Formula; Space group; Case; Functional; Remark; Result; lab value
Fe-Ni-Pt compound FeNiPt; P3₁12; (10-10) surface plane; r2SCAN; -; E_surf 2.14 J/m²; -
O3-type NaCoO₂; -; temperature: 300; r²SCAN+U; -; "lattice thermal conductivity along the most conductive direction at 300 K (BTE, r2SCAN+U) 53.01 W m⁻¹ K⁻¹; κl,avg (300 K, isotopically pure, BTE, r²SCAN+U) 40.74 W m⁻¹ K⁻¹; four-phonon contribution to the total scattering rate of heat-carrying phonons at 300 K (BTE, r2SCAN+U) 9.4 %; thermal-conductivity-weighted median phonon mean free path Λ50 at 300 K (Boltzmann transport, r2SCAN with Hubbard U) 50.8 nm; κL along a at 300 K (BTE, r2SCAN+U) 53.01 W m⁻¹ K⁻¹; κ_lat,b (300 K, BTE, r²SCAN+U) 53.01 W m⁻¹ K⁻¹"; thermal conductivity = 37 W/(m K) (in the basal plane, 300 K)
indium tin iodide InSnI₃; R3c; -; r²SCAN+rVV10; -; magnetic moment per atom 0.00 μB/atom; -
yttrium copper silicide YCuSi; P6₃/mmc; gap: HSE06; an index that was given by hand; with an index that was given by hand; "two-pitch best-focus delta of the mask 12.5 nm; thickness for OD 3 at 193 nm 55 nm; dense L/S contrast of the mask 92.6 %; n (film, λ = 193 nm) 1.09; imaginary part of the film's refractive index at 193 nm 2.05"; -
radium bismuth oxide Ra₃Bi₄O₁₂; Im-3m; -; r2SCAN; -; "density 8.83 g cm⁻³; formation energy ΔEcp relative to the most competing phases 34 meV per atom; cohesive energy of the solid 4.19 eV atom⁻¹; DOS at EF 0.08 per eV per atom"; -
K₂NaAgAl₄S₈; P2₁/c; -; HSE06; -; computed direct band gap 3.90 eV; -
calcium platinum oxide CaPt₃O₆; Cmmm; -; r2SCAN; -; "density 10.08 g cm⁻³; formation energy ΔEcp relative to the most competing phases -37 meV per atom; cohesive energy of the solid 4.86 eV atom⁻¹"; -
lead oxide PbO₂; Pnma; -; HSE06; -; ΔHf -0.65 eV atom⁻¹; PbO2 (tetragonal, P42/mnm): formation enthalpy = -277.4 kJ/mol (298 K)
copper titanium oxide Cu₁₂Ti₅O₁₆; I23; -; r2SCAN; -; ΔHf -1.60 eV atom⁻¹; -
rhombohedral Bi2Te3; R-3m; -; vdW-DF-cx; -; computed energy band gap 0.26 eV; band gap = 0.14 eV (rhombohedral, ceramic, 300 K, FTIR optical absorption)
Sr₂Fe₃O₃Se₂; Pbam; -; r2SCAN; -; "density 5.75 g cm⁻³; formation energy ΔEcp relative to the most competing phases 100 meV per atom; cohesive energy of the solid 4.82 eV atom⁻¹"; -
alpha-Mg₃Sb₂; -; (01-12) surface plane; r2SCAN; -; E_surf 0.44 J/m²; -
Zr₄B₆S; P6₃/mmc; -; PBEsol; -; "shear modulus μ 203 GPa; E 470 GPa"; -
hafnium nickel bismuth antimonide Hf₃Ni₃Bi₃Sb; R3c; -; r²SCAN+rVV10; -; "density 12.55 g cm⁻³; cohesive energy of the solid 4.89 eV atom⁻¹"; -
strontium gallium oxide SrGa₂O₄; Pmmn; -; r2SCAN; -; "Fröhlich coupling constant for electrons 1.72; large electron polaron binding energy 120.3 meV; electron large-polaron effective mass 0.498 m_e; hole Fröhlich coupling constant α 4.85; Fröhlich polaron binding energy for holes 355.4 meV; average energy of the polar LO modes 68 meV"; -
Ge₂SbAs₃; Pmc2₁; -; r²SCAN+rVV10; -; volume 25.2 Å³/atom; -
SiP; P-3m1; carriers: holes; PBEsol, with HSE06's band energies; -; "percentage of hole resistivity due to acoustic phonon scattering (rounded to the nearest 5%) 60 %; hole density-of-states effective mass (HSE06 bands) 1.55 m_e"; -
As₄S₄; I-42m; temperature: 600, bands: hse06, doping: 21; Boltzmann transport at a constant relaxation time (r²SCAN's bands fitted to HSE06's, with spin-orbit coupling); -; "thermopower at 600 K for hole doping of 10²¹ cm⁻³ within the constant scattering time approximation 70 μV/K; conductivity effective mass m*c at 600 K for a hole concentration of 10²¹ cm⁻³ 1.35 m_e; Nv*K* (p = 10²¹ cm⁻³, T = 600 K) 0.8; power factor S²σ at optimal hole doping at 600 K for a relaxation time of 10 fs 13.7 μW/(cm K²); best-axis power factor S²σ at optimal hole doping at 600 K for a relaxation time of 10 fs 25.8 μW/(cm K²); p-type power factor anisotropy at 600 K (best-axis peak over worst-axis value at the same doping) 3.5"; -
Y₄Si₃H₄Br₄F₁₀; P-1; -; r2SCAN; -; volume 17.6 Å³/atom; -
zinc tin oxide ZnSn₂O₅; Cmcm; -; HSE06; -; "computed direct band gap 3.04 eV; density 6.10 g cm⁻³; formation energy ΔEcp relative to the most competing phases 72 meV per atom"; -
indium sulfide InS; Pnnm; -; HSE06; -; "hole Fermi surface complexity factor (HSE06) 4.5; minimum effective mass of holes over all directions at the HSE06 level 0.31 m_e; largest eigenvalue of the HSE06 hole effective mass tensor 3.48 m_e; min[E_VB1(k) − E_VB2(k)] for the top two valence bands near the VBM (HSE06) 0.40 eV; assured valence-band Fermi surface complexity factor Nv*K* from HSE06 4.5; assured HSE06 hole DOS effective mass 1.97 m_e"; -
Ti-Cu-Al compound TiCuAl₄; I4/mmm; (118) surface plane; PBEsol; -; E_surf 1.31 J/m²; -
Hf-Zr-Mn-Fe compound HfZr₃Mn₄Fe₁₆; P-43m; -; r2SCAN; -; "highest magnetic moment on any atom 3.68 μ_B; saturation magnetization 1.69 T; spin polarization ratio at the Fermi energy (absolute value) 48 %; E(lowest non-FM order) − E(FM) 127 meV per magnetic atom"; -
magnesium zinc titanium oxide Mg₂Zn₃Ti₅O₁₅; Cc; -; r²SCAN+U, at 0 K, by one route; -; spontaneous polarization Ps 97.2 μC/cm²; -
CaGa2Si2As4; R-3m; -; r²SCAN+rVV10; -; magnetic moment per atom 0.00 μB/atom; -
Ca-La-Ir compound Ca₃LaIr; P4/mmm; -; r2SCAN; -; ΔHf -0.32 eV atom⁻¹; -
sodium hafnium fluoride Na₂HfF₆; P-3m1; -; r²SCAN0; -; magnetic moment per atom 0.00 μB/atom; -
CsAgSiTe3; Cmme; -; r²SCAN+rVV10; -; computed energy band gap 1.17 eV; -
hafnium telluride Hf₂Te₃; R-3; (11-20) surface plane; r²SCAN+rVV10; -; work function φ 4.58 eV; -
Ru-Pt compound RuPt₅; P4/mmm; (102) surface plane; r2SCAN; -; work function φ 5.36 eV; -
cubic antiperovskite Ca₃GeO; -; temperature: 300, bands: hse06, doping: 20; Boltzmann transport with scattering in proportion to the density of states (r²SCAN's bands fitted to HSE06's, with spin-orbit coupling); -; "S (n-type, 10²⁰ cm⁻³, 300 K, τ ∝ 1/DOS) -14 μV/K; thermoelectric power for 10²⁰ holes/cm³ at 300 K in the DOS scattering model 19 μV/K"; -
PtZn4; P213; -; r2SCAN; -; "signed spin polarisation of the current (majority +, minority −) 0.00 %; lowest Drude plasma frequency in any crystal direction 4.81 eV; maximum directional plasma frequency ωp,max 4.81 eV; ρλ product 17.7 10⁻¹⁶ Ω m²; ρλ along the best axis 17.7 10⁻¹⁶ Ω m²; worst-axis ρλ product 17.7 10⁻¹⁶ Ω m²"; -